Simulation summary

WMo2S5Te (P3m1, No. 156), (0001) biaxial strain, ε = -0.5% by rVV10 => energy relative to the unstrained cell 0.675 meV/atom, mean in-plane stress, positive in tension -1.119 GPa
Ca3AsIBr2 (P4/mmm, No. 123) by PBEsol (remark: doubtful) => mean electronic relative permittivity 5.619, long-wavelength refractive index (mean over directions) 2.370
GeSe2 (I4/mcm, No. 140), lattice fixed to that of PbSe2 by r2SCAN+rVV10 => density of states within about 0.2 eV of the Fermi level 0.069 states/eV per atom
HgTe (P4_2/mnm, No. 136) by Stillinger-Weber (force field) => volume 36.3 Å³ per atom; vs lab value: HgTe (F-43m): volume 33.50 Å³/atom (diffraction)
ordered Hf0.5Zr0.5RuSn (P-4m2, No. 115) by WC => density of states within about 0.2 eV of the Fermi level 1.568 states/eV per atom
K3InBr4 (I4/mmm, No. 139), (001) biaxial strain, ε = +1.2% by evGW@r2SCAN => calculated smallest direct gap 4.879 eV
Zr4N2SbS (P-6m2, No. 187) by PBEsol => volume 15.7 Å³ per atom
TiBiS2 (P-6m2, No. 187), +5.4% [11-20]/[0001] shear strain by PBEsol => magnetic moment 0.09 μB per atom
Nb4V3Mo2 (P-3m1) by LDA => calculated band gap 0.00 eV
ordered Au2ZrSe1.5S1.5 (Cm, No. 8) by r2SCAN (remark: without LO-TO splitting) => highest zone-center phonon 402 cm⁻¹
AgLaCu (P4/nmm, No. 129), lattice fixed to that of MgLaCu by optB88-vdW => density of states within about 0.2 eV of the Fermi level 0.913 states/eV per atom
HfAgNiAl (P6_3mc, No. 186) by HSE06 => formation energy -0.32 eV per atom
Sc2PBi (P63/mmc) by PBEsol => volume 21.7 Å³ per atom
ScZr5 (P-62m) by PBEsol => volume 22.5 Å³ per atom
BaSr2CaPt (P4/mmm, No. 123) by HSE06 => density of states within about 0.2 eV of the Fermi level 0.643 states/eV per atom
ordered GaP0.5As0.25Sb0.25 (Pmm2, No. 25) by PBEsol => bulk modulus 70 GPa
HfMn4Zn (F-43m, No. 216) by PBEsol => bulk modulus 222 GPa
Ti2RuCu (P4/mmm, No. 123) by PBEsol => volume 14.0 Å³ per atom
Ta3CrMo2 (P4/mmm, No. 123) by MS-B86bl => volume 15.9 Å³ per atom
Cu7Ag (Fm-3m) by HSE06 => calculated band gap 0.00 eV
cubic CaF2, (110) biaxial strain, ε = +1% by LDA => calculated band gap 6.93 eV; vs lab value: unstrained CaF2 (Fm-3m): band gap 11.8 eV
Ti6Ga2O (Fm-3m, No. 225) by r2SCAN => longitudinal speed of sound in a polycrystal 6.399 km/s, transverse speed of sound in a polycrystal 3.305 km/s, elastic Debye temperature 448.9 K
RbGeP (R3m, No. 160) by PET-OMAD-S (machine-learned potential) => formation energy -0.28 eV per atom
Be2Zn3SSe4 (R3m) by r2SCAN+D3(BJ) => calculated smallest direct gap 2.519 eV
SrMgAl2Ge2 (P-3m1, No. 164) by PBEsol => density of states within about 0.2 eV of the Fermi level 0.303 states/eV per atom, Drude plasma energy (mean over directions) 5.778 eV, Drude plasma energy (in the basal plane) 6.783 eV, Drude plasma energy (along c) 2.849 eV, resistivity times mean free path, ρλ (mean over directions) 15.37 10⁻¹⁶ Ω m², resistivity times mean free path, ρλ (in the basal plane) 11.74 10⁻¹⁶ Ω m²
ordered KBa0.5Sr0.5I3 (R3, No. 146) by PBEsol => static dielectric constant 6.2
WO3 (Pm-3m) by PBEsol => volume 13.8 Å³ per atom; vs lab value: WO3 (P21/c): volume 13.24 Å³/atom (diffraction)
Ca2Sc2O5 (C2/m, No. 12) by r2SCAN => volume 12.9 Å³ per atom
BaHfF6 (R-3m, No. 166) by PET-MAD-S 1.6 (machine-learned potential) => elastic constant C44 16.26 GPa, Poisson's ratio (Hill average) 0.317, longitudinal speed of sound in a polycrystal 3.918 km/s, transverse speed of sound in a polycrystal 2.030 km/s, elastic Debye temperature 271.9 K
Ta2VMo (Fm-3m) by AM05 => lowest optical phonon at the zone centre (negative if imaginary) 154.4 cm⁻¹
HfTaMoRu (P4mm) by PBEsol => volume 16.5 Å³ per atom
NaLiZrSe3 (C2/m, No. 12), (001) biaxial strain, ε = -0.8% by r2SCAN => lowest optical phonon at the zone centre (negative if imaginary) 65.89 cm⁻¹